{"formula": "Ti2GeC MAX phase", "sg": "No. 194", "xc": "revTPSS", "unit-cell parameter a [Å]": 3.065, "lattice parameter c [Å]": 12.892, "expt.": "a = 3.079, c = 12.93 Å (H-phase, X-ray diffraction)"}
{"formula": "Na2Ti2Sb2O", "sg": "No. 139", "xc": "RPBE", "longitudinal acoustic velocity (vL) [km/s]": 4.29, "transverse sound speed cT [km/s]": 2.44, "characteristic Debye temperature Θ [K]": 285, "expt.": "Debye temperature 209 K (calorimetric, low-temperature heat capacity fit)"}
{"formula": "hexagonal chromium monohydride", "xc": "PBE0", "elastic modulus C33 [GPa]": 167, "elastic modulus C44 [GPa]": 67.0, "elastic modulus C66 [GPa]": 80.4}
{"formula": "B1 titanium monocarbide", "xc": "SCAN", "formation energy [eV per atom]": -0.97, "expt.": "formation enthalpy -185 kJ/mol (NaCl type, 298 K)"}
{"formula": "Ba3Ho2P4S16", "sg": "No. 60", "xc": "HSEsol", "remark": "4f levels left out", "calculated direct band gap [eV]": 3.36}
{"formula": "Fe2SiO4", "sg": "Pnma", "xc": "DFT-LDA", "formation energy [eV per atom]": -1.82, "expt.": "formation enthalpy -1480 kJ/mol (orthorhombic)"}
{"formula": "L12 uranium trialuminide", "xc": "r2SCAN+rVV10, corrected for spin-orbit coupling", "formation energy [eV per atom]": -0.26, "expt.": "formation enthalpy -108.4 kJ/mol (298 K, adiabatic calorimetry)"}
{"formula": "Cs2Cd3Te4", "sg": "No. 72", "case": "on the r2SCAN+rVV10 structure", "xc": "G0W0 from r2SCAN, plus r2SCAN's shift by spin-orbit coupling", "calculated band gap [eV]": 2.76, "expt.": "band gap 2.45 eV (direct)"}